{"compound": "ordered Mg0.5Zn0.5Se", "space_group": "R3m", "method": "PBEsol", "bulk modulus [GPa]": 55}
{"compound": "ordered GaTe0.5Se0.5", "space_group": "R3m", "method": "PBE+D4", "remark": "without LO-TO splitting", "highest zone-center phonon [cm⁻¹]": 290}
{"compound": "V2NbC3", "space_group": "P-3m1", "method": "MACE-MPA-0 (machine-learned potential)", "shear modulus (Hill average) [GPa]": 184.5, "Young's modulus (Hill average) [GPa]": 464.8, "elastic constant C11 [GPa]": 542.4, "elastic constant C12 [GPa]": 179.3, "elastic constant C13 [GPa]": 233.8, "elastic constant C33 [GPa]": 523.9}
{"compound": "ordered In0.5Al0.5Sb", "space_group": "P3m1", "system": "P3m1 ordered phase, 17% dissimilar pairs", "method": "PET-MAD-S 1.6 (machine-learned potential)", "volume [Å³ per atom]": 32.2}
{"compound": "ordered W0.5Mo0.5", "space_group": "Cmmm", "system": "+4.5% (010) biaxial strain", "method": "PBE", "volume [Å³ per atom]": 16.8}
{"compound": "hexagonal close-packed Ru", "system": "at a pressure of 2 GPa", "method": "EAM (force field)", "volume [Å³ per atom]": 13.5, "observed": "Ru (P63/mmc) at ambient pressure: volume = 13.55 Å³/atom (diffraction)"}
{"compound": "ordered TiSi0.75Ge0.25", "space_group": "C2/m", "method": "r2SCAN", "density of states within about 0.4 eV of the Fermi level [states/eV per atom]": 0.571}
{"compound": "AlMn3", "space_group": "Fm-3m", "method": "PET-OMat-S (machine-learned potential)", "remark": "not the ground state", "shear modulus (Hill average) [GPa]": 83.33, "Young's modulus (Hill average) [GPa]": 205.6, "elastic constant C11 [GPa]": 198.1, "elastic constant C12 [GPa]": 94.06, "elastic constant C44 [GPa]": 114.3, "Poisson's ratio (Hill average)": 0.234}
{"compound": "OSrTeZn", "space_group": "Cmcm", "method": "PBEsol", "volume [Å³ per atom]": 23.9}
{"compound": "ZnO", "space_group": "F-43m", "method": "PBE+D3(BJ)", "bulk modulus [GPa]": 136, "observed": "ZnO (zincite, P63mc): bulk modulus = 141.1 GPa (adiabatic)"}
{"compound": "ordered In0.125Ga0.25Al0.625N", "space_group": "P-42m", "system": "-1.5% (001) biaxial strain, out-of-plane dimension fixed", "method": "PBE", "remark": "doubtful", "hole mass (harmonic mean over directions) [m_e]": 0.581}
{"compound": "BN", "space_group": "P-6m2", "system": "+3% (0001) biaxial strain", "method": "vdW-DF", "lowest optical phonon at the zone centre (negative if imaginary) [cm⁻¹]": 44.39}
{"compound": "Ge3Hf3N8", "space_group": "R-3m", "method": "PET-OMAD-S (machine-learned potential)", "remark": "without LO-TO splitting", "highest zone-center phonon [cm⁻¹]": 786}
{"compound": "Ga4AlAs5", "space_group": "I-4", "method": "PBEsol", "electron effective mass [electron masses]": 0.04}
{"compound": "CCrNbSi", "space_group": "R3m", "method": "PBE", "magnetic moment [μB per atom]": 0.15}
{"compound": "ScTaPd6", "space_group": "P4/mmm", "method": "PBEsol", "lattice constant a [Å]": 3.921, "lattice constant c [Å]": 7.863, "density [g/cm³]": 11.88, "mean distance to the nearest neighbour [Å]": 2.745, "shortest distance from Ta to its first shell of neighbours [Å]": 2.735, "longest distance from Ta to its first shell of neighbours [Å]": 2.772}